Computed values

optPBE-vdW predicts that Ge₃C (#115) has a V/N of 17.7 A^3/atom.

PBEsol gives zinc-blende GaN (#216) (P = 6 GPa) a calculated bandgap of 1.92 eV. When GaN (zincblende, F-43m) at ambient pressure is measured, the band gap is 3.23 eV (direct, modulated photoreflectance).

PBEsol gives PdSr₃Ba (#221) an E_form of -0.25 eV atom⁻¹.

r²SCAN gives Ni₄YSi (#65) an E_form of -0.59 eV atom⁻¹.

r²SCAN+rVV10 gives CdCa₄Te₅ (#139) (remark: doubtful) an electron effective mass of 1.13 m₀.

Stillinger-Weber (force field) gives ordered HgSe₀.₄Te₀.₆ (#119) a Hill shear modulus of 15.75 GPa, a Young's modulus (Voigt–Reuss–Hill average) of 42.37 GPa, an elastic tensor component C11 of 68.39 GPa, an elastic tensor component C12 of 30.56 GPa, an elastic tensor component C13 of 37.89 GPa and an elastic tensor component C33 of 61.26 GPa.

PBEsol predicts that FeLiF₆ (#148) has a V/N of 11.9 A^3/atom.

SevenNet-l3i5 (machine-learned potential) predicts that Li₂RbF₃ (#71) (remark: without LO-TO splitting) has a highest phonon wavenumber at q = 0 (without LO–TO splitting) of 431 cm⁻¹.

r²SCAN gives ordered GaP₀.₅Sb₀.₅ (#160) (uniaxially strained by -1.2% along [0001]) a mean transverse strain ε_trans of 0.234 %.

PET-MAD-S 1.6 (machine-learned potential) predicts that SnInI₂Br (#8) has a V/N of 41.0 A^3/atom.

HSE06 gives LaLiTe₂ (#166) a calculated bandgap of 1.68 eV.

r²SCAN predicts that AuLuBa₂O₆ (#225) has a D_calc of 8.562 g cm⁻³, a mean nearest-neighbour (NN) spacing of 2.206 Å, a lattice parameter a of 8.321 Å and an avg. NN distance at the Lu site (6 neighbors) of 2.159 Å.

PBEsol gives PtPb₄S₄Se (#166) a D_calc of 8.670 g cm⁻³, a mean nearest-neighbour (NN) spacing of 2.816 Å, a lattice parameter a of 4.058 Å, a length of lattice vector c of 49.60 Å and an avg. NN distance at the Pt site (6 neighbors) of 2.538 Å.

r²SCAN predicts that WBi₂O₆ (#41) has a lattice parameter a of 5.496 Å, a b-axis length of 16.56 Å, a length of lattice vector c of 5.518 Å, a D_calc of 9.228 g cm⁻³, a mean nearest-neighbour (NN) spacing of 1.980 Å and a maximum distance from O to its first-shell neighbors of 2.764 Å. Experiment gives WBi2O6 (Aea2) a = 5.461 Å (nanostructure, powder XRD, on the paper's own axes). Experiment gives WBi2O6 (Pca21) a density of 9.5 g/cm³.

r²SCAN predicts that BeMg3Se4 (R3m) has an E_form of -1.26 eV atom⁻¹.

HSE06 gives Bi₂Sb₄O₈Te (#2) (remark: without LO-TO splitting) a highest phonon wavenumber at q = 0 (without LO–TO splitting) of 729 cm⁻¹.